{"formula": "Ta₆C₅", "sg": "C2/m", "xc": "PBE", "volume [A^3/atom]": 12.1}
{"formula": "BaCdS2", "sg": "R-3m", "xc": "r2SCAN", "volume [A^3/atom]": 25.9, "measured": "BaCdS2 (Pnma): volume = 26.38 Å³/atom (diffraction)"}
{"formula": "Na₅NiO₃Se", "sg": "Pmc2₁", "xc": "r2SCAN", "volume [A^3/atom]": 16.7}
{"formula": "TiVO₄", "sg": "Cmc2₁", "xc": "r²SCAN+rVV10", "volume [A^3/atom]": 11.6}
{"formula": "BiSeI", "sg": "Pnma", "xc": "vdW-DF3-opt2", "volume [A^3/atom]": 32.5, "measured": "volume = 32.34 Å³/atom (293 K, diffraction)"}
{"formula": "UIr₃Si₂", "sg": "P6/mmm", "xc": "PBE", "volume [A^3/atom]": 16.4}
{"formula": "VIrAs", "sg": "Pnma", "xc": "r2SCAN", "volume [A^3/atom]": 14.9}
{"formula": "GdGaF₆", "sg": "R3̄", "xc": "r2SCAN", "volume [A^3/atom]": 15.1}